Computed values

We ran MACE-MPA-0 (machine-learned potential) on Zn3SeTe2 (P-3m1) and found that its cell volume per atom is 22.3 Å^3/atom.
When Ag2HgSiTe4 (I-42m) is calculated with PBEsol, the cell volume per atom is 30.8 Å^3/atom.
We ran PBEsol on perovskite MgGeO3 (Pnma) (-1.5% uniaxial strain along [001]) and found that its cell volume per atom is 9.2 Å^3/atom. Experimentally, unstrained MgGeO3 (C2/c) has a volume of 10.88 Å³/atom (293 K, diffraction).
When GaVC2 (P3m1) (biaxial ε_∥ = -1%, (0001) plane) is calculated with PBEsol (remark: doubtful: the average over energy may be far from the value at the Fermi level itself, and can even change the other way), the density of electronic states g(E) within roughly 0.4 eV on either side of the Fermi level is 0.353 states/eV per atom.
When In2AlGaO6 (Cm) (biaxial ε_∥ = -4.5%, (100) plane) is calculated with PBEsol, the strain energy is 40.47 meV atom⁻¹ and the half-trace of the in-plane stress tensor (compression negative) is -11.89 GPa.
When rock-salt SnTe is calculated with PBE, the cell volume per atom is 33.4 Å^3/atom. As measured, it has a volume of 31.55 Å³/atom (diffraction).
We ran optB88-vdW on Sn (Pm-3m) (R-3m before relaxation) and found that its cell volume per atom is 31.3 Å^3/atom. Measurements on Sn (I41/amd) find a volume of 27.05 Å³/atom (diffraction).
When a two-dimensional (2D) nanosheet of WMo3S8 (+3% uniaxial strain along the shortest lattice vector) is calculated with HSE06@PBE, the electron affinity is 4.03 eV.
We ran SevenNet-l3i5 (machine-learned potential) on Th2In (I4/mcm) and found that its lowest zone-center optical phonon frequency (negative if imaginary) is 38.02 cm^-1.
When In5NP3As (Cc) (ordering with Cc symmetry, 42% of pairs unlike) is calculated with PET-OMat-S (machine-learned potential), the cell volume per atom is 24.6 Å^3/atom.
When SnSi5 (C2/m) is calculated with PET-OMat-S (machine-learned potential) (remark: without LO-TO splitting), the ω_max(Γ) is 488 cm^-1.
We ran HSE06@PBE on Cd2ZnS3 (I-4m2) (biaxial ε_∥ = +3%, (001) plane) and found that its calculated minimum vertical band gap is 2.114 eV.
When FePtNi6 (Pmm2) (biaxial ε_∥ = +0.5%, (001) plane) is calculated with PBEsol, the density of electronic states g(E) within roughly 0.2 eV on either side of the Fermi level is 1.267 states/eV per atom, the spin polarisation of the electronic states near the Fermi level is -69.46 %, the highest spin magnetic moment among all atomic sites is 2.865 μ_B, the strain energy is 0.646 meV atom⁻¹ and the half-trace of the in-plane stress tensor (compression negative) is 1.791 GPa.
We ran PBEsol on stannite Ag2ZnSnS4 (biaxial ε_∥ = +2.4%, (100) plane) (remark: doubtful: the gap is so narrow that the bands may be crossed or inverted) and found that its calculated band gap E_g is 0.10 eV.
We ran PBE+D3(BJ) on WS2 (P-3m1) and found that its cell volume per atom is 17.2 Å^3/atom. Measurements on WS2 (R3m) find a volume of 17.74 Å³/atom (diffraction).
We ran r²SCAN on LiCaAgAl (F-43m) (at 5 GPa) and found that its density of electronic states g(E) within roughly 0.2 eV on either side of the Fermi level is 0.492 states/eV per atom and its average Fermi velocity is 5.097 10⁵ m/s.
When NiCuAl (I4mm) (biaxial ε_∥ = +1%, (100) plane) is calculated with PET-OMat-S (machine-learned potential), the cell volume per atom is 12.1 Å^3/atom.
When ScVAs2Br2 (Pm) (+0.5% strain applied along the [010] axis) is calculated with GW (G0W0 from PBE), the calculated band gap E_g is 1.00 eV.
We ran PBE on Si2N2O (Cmc21) (+1% strain applied along the [010] axis) and found that its calculated minimum vertical band gap is 4.895 eV.
When AlCu (P-6m2) is calculated with EAM (force field), the lowest zone-center optical phonon frequency (negative if imaginary) is 158.6 cm^-1.
When MgCdSn2O4 (P4mm) is calculated with SCAN, the calculated band gap E_g is 1.36 eV.
When InAlN2 (P3m1) is calculated with PBEsol (remark: without LO-TO splitting), the ω_max(Γ) is 754 cm^-1.
We ran PBEsol on Sn2Hf4C3Ge3 (P3m1) (remark: doubtful: it includes the strain energy of another functional's geometry) and found that its formation enthalpy is 0.29 eV per atom.
When ZrHfO4 (I41/a) is calculated with PET-OMat-S (machine-learned potential), the cell volume per atom is 11.4 Å^3/atom.